First-principles data

Formula & Symmetry & Case & Functional & Remark & Result & experiment \\
\hline
Si2CN4 & Aea2 & - & WC & doubtful & directionally averaged hole effective mass (harmonic mean) 1.899 m_0 & - \\
Pd$_{5}$Ni & C2/m & - & EAM (force field) & - & lowest zone-center optical phonon frequency (negative if imaginary) 86.58 cm⁻¹ & - \\
cobaltic oxide & Ia$\bar{3}$ & keeping the Mn$_{2}$O$_{3}$ lattice & LDA & - & magnetic moment 0.56 μB per atom & - \\
CsBiSSe & R3m & biaxial ε$_{∥}$ = -1.6%, (0001) plane & HSE & - & calculated minimum direct band gap 2.302 eV; energy relative to the unstrained structure 3.598 meV/atom; direction-averaged in-plane stress σ$_{ip}$ (positive for tension) -1.141 GPa & - \\
Nb$_{8}$Fe & I4/mmm & - & PET-OMat-S (machine-learned potential) & - & incompressibility 179 GPa & - \\
CsRbMgI4 & Cmcm & - & HSE & - & E$_{f}$ -1.51 eV atom⁻¹ & - \\
Ta3MnFe2 & P4/mmm & - & LDA (VWN) & doubtful & D(E) averaged from about 0.2 eV below to about 0.2 eV above E$_{F}$ 0.679 states/eV per atom; largest local spin magnetic moment μ$_{spin}$ 0.942 μ_B & - \\
Sb2AsTe & P2/m & P2/m order with 67% unlike pairs & HSE & doubtful: it includes the strain energy of another functional's geometry & total-energy difference E − E(ordered R$\bar{3}$m) 60.28 meV/atom & - \\
TiAu$_{2}$ & I4/mmm & biaxial ε$_{∥}$ = +0.75%, (110) plane & GGA-PBEsol & - & out-of-plane strain normal to (110) -0.453 % & - \\
orthorhombic-I zirconium dioxide & - & - & r²SCAN & - & a-axis lattice constant 5.101 Å; unit-cell parameter b 10.10 Å; lattice parameter c 5.273 Å; density 6.027 g/cm^3; nearest-neighbor distance averaged over all atoms 2.088 Å; shortest O nearest-neighbour distance 2.053 Å & a = 10.086, b = 5.261, c = 5.091 Å (powder, time-of-flight neutron diffraction, on the paper's own axes); ZrO2 (phase not stated): density 5850 kg/m³ \\
MgCu2TiS4 & I-4 & - & GGA-PBEsol & doubtful & conduction-band effective mass 1.40 m_0 & - \\
Ti$_{5}$Ga$_{6}$ & Cmmm & - & r²SCAN & - & D(E) averaged from about 0.4 eV below to about 0.4 eV above E$_{F}$ 0.611 states/eV per atom & - \\